{"compound": "orthorhombic NbKO3", "space_group": "#38", "system": "-2.4% biaxial strain parallel to (001)", "experimental value": "unstrained NbKO3 (Amm2): volume = 12.94 Å³/atom (diffraction)", "method": "WC", "average volume per atom [Å^3/atom]": 12.5}
{"compound": "rhombohedral SnAu2Sb2", "space_group": "#166", "method": "GGA-PBEsol", "average volume per atom [Å^3/atom]": 23.5}
{"compound": "orthorhombic Sc2Se2Te", "space_group": "#71", "method": "rev-vdW-DF2", "average volume per atom [Å^3/atom]": 26.5}
{"compound": "Pt2ZnCu5", "space_group": "I4/mmm", "method": "r²SCAN", "average volume per atom [Å^3/atom]": 12.7}
{"compound": "YRhTe", "space_group": "F-43m", "system": "-1.6% biaxial strain in the (111) plane", "method": "GGA-PBEsol", "average volume per atom [Å^3/atom]": 22.0}
{"compound": "BeSiB", "space_group": "F-43m", "method": "r²SCAN", "average volume per atom [Å^3/atom]": 9.8}
{"compound": "tetragonal AlZn2Ti3", "space_group": "#123", "method": "SOGGA", "average volume per atom [Å^3/atom]": 15.1}
{"compound": "tetragonal BeCN2", "space_group": "#119", "method": "LDA", "average volume per atom [Å^3/atom]": 9.1}
{"compound": "rhombohedral AgBa2KBr6", "space_group": "#146", "method": "MACE-MPA-0 (machine-learned potential)", "average volume per atom [Å^3/atom]": 40.2}
{"compound": "trigonal Zn2Hg3CdTe6", "space_group": "#156", "method": "r²SCAN", "average volume per atom [Å^3/atom]": 33.1}
{"compound": "MoB2", "space_group": "P63/mmc", "experimental value": "MoB2 (P6/mmm): volume = 8.14 Å³/atom (diffraction)", "method": "r²SCAN", "average volume per atom [Å^3/atom]": 9.1}
{"compound": "orthorhombic AlScSi", "space_group": "#63", "method": "r2SCAN-L", "average volume per atom [Å^3/atom]": 17.0}
{"compound": "orthorhombic WTiB", "space_group": "#63", "method": "HSE", "average volume per atom [Å^3/atom]": 12.1}
{"compound": "monoclinic AuPS2", "space_group": "#8", "system": "[001] axis strained uniaxially by +2.4%", "method": "rVV10", "average volume per atom [Å^3/atom]": 22.8}
{"compound": "monoclinic Ga3AlInPAs4", "space_group": "#8", "method": "PBEsol0", "average volume per atom [Å^3/atom]": 22.8}
{"compound": "tetragonal KHI2", "space_group": "#140", "method": "PBEsol+D3(BJ)", "average volume per atom [Å^3/atom]": 31.0}
{"compound": "WNb3SSe7", "space_group": "P3m1", "method": "rVV10", "average volume per atom [Å^3/atom]": 22.2}
{"compound": "AgNi2VS4", "space_group": "P-42m", "method": "MACE-MPA-0 (machine-learned potential)", "average volume per atom [Å^3/atom]": 21.0}
{"compound": "MgRh5", "space_group": "R32", "system": "-2.4% biaxial strain in the (0001) plane", "method": "GGA-PBEsol", "average volume per atom [Å^3/atom]": 13.4}
{"compound": "SrMgZnGa2", "space_group": "I-4m2", "system": "at 3 GPa", "method": "vdW-DF3-opt1", "average volume per atom [Å^3/atom]": 20.2}
{"compound": "triclinic Sc2MnS2Se2", "space_group": "#1", "method": "LDA", "average volume per atom [Å^3/atom]": 24.3}
{"compound": "rhombohedral ZnCd4Te5", "space_group": "#160", "method": "AM05", "average volume per atom [Å^3/atom]": 33.6}
{"compound": "BaCaSnBi", "space_group": "Pmmm", "method": "GGA-PBEsol", "average volume per atom [Å^3/atom]": 32.3}
{"compound": "cubic OsTiTe", "space_group": "#216", "method": "N12", "average volume per atom [Å^3/atom]": 18.6}
{"compound": "LiTaO3", "space_group": "Pm-3m", "experimental value": "LiTaO3 (R3c): volume = 10.57 Å³/atom (293 K, diffraction)", "method": "r2SCAN+D3(BJ)", "average volume per atom [Å^3/atom]": 12.1}
{"compound": "KNaPb2Br6", "space_group": "R3", "system": "+1.6% uniaxial strain along [1-100]", "method": "r²SCAN", "average volume per atom [Å^3/atom]": 36.2}
{"compound": "tetragonal CdMgTe2", "space_group": "#115", "system": "+1.2% biaxial strain parallel to (001)", "method": "AM05", "average volume per atom [Å^3/atom]": 34.5}
{"compound": "Cd2MnI5Cl", "space_group": "Cm", "system": "-1.5% uniaxial strain along [100]", "method": "r2SCAN+rVV10", "average volume per atom [Å^3/atom]": 33.5}
{"compound": "orthorhombic ZnHgCd2Se3S", "space_group": "#25", "method": "PBEsol+D3(BJ)", "average volume per atom [Å^3/atom]": 25.0}
{"compound": "HfAuAl", "space_group": "P-6m2", "method": "r²SCAN", "average volume per atom [Å^3/atom]": 18.0}
{"compound": "tetragonal CuNiZn2", "space_group": "#123", "method": "rMS-RPBEl", "average volume per atom [Å^3/atom]": 12.2}
{"compound": "rhombohedral IrRbS2", "space_group": "#166", "method": "SOGGA", "average volume per atom [Å^3/atom]": 20.3}